Computed values

YHf3F15 [P-1] / DFT-r2SCAN / cohesive energy with spin-orbit coupling 6.02 eV/atom
Na15SnGe8P [Cmcm] / r²SCAN with spin–orbit coupling / r2SCAN gap with the coupling 0.21 eV
Cs2CN2 [Immm] / r²SCAN with spin–orbit coupling / valence spin splitting 0.00 meV / valence spin splitting coefficient α 0.00 eV Å / conduction spin splitting 0.00 meV / conduction spin splitting coefficient α 0.00 eV Å
LiTlF4 [I41/a] / DFT-r2SCAN / distance to the next valence band 0.00 eV
CsLuP2O7 [P2_1/c] / DFT-r2SCAN / nearest neighbours (P–O) 1.50 Å / nearest neighbours (Lu–O) 2.16 Å / nearest neighbours (Cs–O) 3.08 Å
Cs2SnI5Br [I4mm] / DFT-HSE06 / calculated least direct gap 0.88 eV / calculated band gap with spin-orbit coupling 0.75 eV / calculated least direct gap with spin-orbit coupling 0.75 eV; vs experimental value: Cs2SnI5Br (alloy, Fm-3m): band gap 1.38 eV (film, optical absorption edge), optical gap 1.38 eV (film, UV-vis-NIR absorption edge)
LaCuGa3 [I4mm] / DFT-r2SCAN / colour CIELAB (L*) 81 / colour CIELAB (a*) 0.00 / colour CIELAB (b*) 4 / colour CIELAB (C*) 4
LiSrFeF6 [P2_1/c] / DFT-HSE06 / calculated least direct gap 5.38 eV